Calculated properties

crystal	symmetry	case	theory	remark	result	measured
tetragonal lead titanium oxide	-	pressure: 10 GPa	GGA-PBEsol	doubtful	lattice constant c 3.905 Å; change in volume -8.040 %	PbTiO3 (tetragonal perovskite, P4mm) at ambient pressure: a = 3.904, c = 4.152 Å (300 K)
tetragonal KLaCd2O4	P4/mmm, no. 123	uniaxial [100] strain of +1%	GGA-PBEsol	-	lattice constant c 6.942 Å; density 6.026 g/cm³; mean distance to the nearest neighbour 2.318 Å; shortest distance from Cd to its first shell of neighbours 2.159 Å; longest distance from Cd to its first shell of neighbours 2.192 Å; mean transverse strain -0.322 %	-
hexagonal boron nitride	-	uniaxial [11-20] strain of +0.8%	rev-vdW-DF2	-	lattice constant c 6.551 Å; density 2.292 g/cm³; mean distance to the nearest neighbour 1.449 Å; shortest distance from N to its first shell of neighbours 1.449 Å; longest distance from N to its first shell of neighbours 1.456 Å; mean transverse strain -0.068 %	unstrained BN (graphite-like, P63/mmc): density 2.25 g/cm³ (crystal specific gravity); unstrained BN (hexagonal (layered), P63/mmc): a = 2.504, c = 6.661 Å
rhombohedral cesium hexafluorobismuthate	R-3, no. 148	+1% equibiaxial strain in (0001)	GGA-PBE	doubtful	lattice constant c 8.439 Å	unstrained CsBiF6 (R-3): a = 7.93, c = 8.27 Å (powder)
19H-silicon carbide	-	+0.5% equibiaxial strain in (10-10)	r²SCAN	-	lattice constant c 48.08 Å; density 3.197 g/cm³; mean distance to the nearest neighbour 1.886 Å; shortest distance from C to its first shell of neighbours 1.885 Å; longest distance from C to its first shell of neighbours 1.902 Å; strain normal to the (10-10) plane -0.147 %	unstrained SiC (4-layer polytype, P63mc): density 3.2 g/cm³ (ceramic, sintered, mixed 4H/6H, powder with 1.69 wt% O); unstrained SiC (α, 19-layer, P3m1): a = 3.073, c = 47.75 Å
SnMoS2Se2	P3m1	-0.8% biaxial strain in the (0001) plane	PBE+D3(BJ)	doubtful	lattice constant c 12.25 Å; strain normal to the (0001) plane 0.568 %	-
rhombohedral NaBa3BiO6	R-3c, no. 167	uniaxial [1-100] strain of -2%	LDA	-	lattice constant c 12.06 Å; density 6.741 g/cm³; mean distance to the nearest neighbour 2.279 Å; shortest distance from Na to its first shell of neighbours 2.443 Å; longest distance from Na to its first shell of neighbours 2.478 Å; mean transverse strain 0.631 %	-
tetragonal SrScB4C4	P4/m, no. 83	uniaxial [110] strain of -3%	GGA-PBEsol	-	lattice constant c 3.592 Å; density 3.697 g/cm³; mean distance to the nearest neighbour 1.733 Å; shortest distance from Sc to its first shell of neighbours 2.595 Å; longest distance from Sc to its first shell of neighbours 2.744 Å; mean transverse strain 0.725 %	-
Zr3Al3C5	P63/mmc	-1.5% biaxial strain in the (10-10) plane	r²SCAN	-	lattice constant c 27.21 Å; density 5.253 g/cm³; mean distance to the nearest neighbour 2.123 Å; shortest distance from Al to its first shell of neighbours 1.925 Å; longest distance from Al to its first shell of neighbours 2.052 Å; strain normal to the (10-10) plane 0.736 %	unstrained Zr3Al3C5 (P63/mmc): a = 3.347, c = 27.642 Å (powder, X-ray diffraction), density 5.02 g/cm³ (ceramic)
Ba2MnFeO6	P4/mmm	-0.8% uniaxial strain along [100]	GGA-PBEsol	-	lattice constant c 7.825 Å; density 6.755 g/cm³; mean distance to the nearest neighbour 2.104 Å; shortest distance from O to its first shell of neighbours 1.934 Å; longest distance from O to its first shell of neighbours 1.964 Å; mean transverse strain 0.249 %	-
trigonal Ga5BAs6	P3m1, no. 156	+3% equibiaxial strain in (10-10)	GGA-PBEsol	-	lattice constant c 19.88 Å; density 5.005 g/cm³; mean distance to the nearest neighbour 2.373 Å; shortest distance from B to its first shell of neighbours 2.094 Å; longest distance from B to its first shell of neighbours 2.094 Å; strain normal to the (10-10) plane -1.834 %	-
W3MoO12	P4	-1% biaxial strain in the (100) plane	GGA-PBEsol	-	lattice constant c 7.843 Å; density 6.565 g/cm³; mean distance to the nearest neighbour 1.819 Å; shortest distance from Mo to its first shell of neighbours 1.729 Å; longest distance from Mo to its first shell of neighbours 1.894 Å; strain normal to the (100) plane 0.217 %	-
orthorhombic Pb3ZrTi2O9	Pmm2, no. 25	+3% equibiaxial strain in (010)	r²SCAN	doubtful	lattice constant c 4.450 Å	-
monoclinic Ta2S5	C2/m, no. 12	pressure: 2 GPa	GGA-PBEsol	doubtful	lattice constant c 4.830 Å; longest distance from Ta to its first shell of neighbours 2.630 Å	-
Al5P2As3	R3m	-	GGA-PBEsol	doubtful	lattice constant c 48.43 Å	-
YLuAl2O6	P-3m1	+0.8% biaxial strain in the (10-10) plane	GGA-PBE	-	lattice constant c 11.61 Å; density 5.774 g/cm³; mean distance to the nearest neighbour 1.948 Å; shortest distance from Y to its first shell of neighbours 2.255 Å; longest distance from Y to its first shell of neighbours 2.264 Å; strain normal to the (10-10) plane -0.793 %	-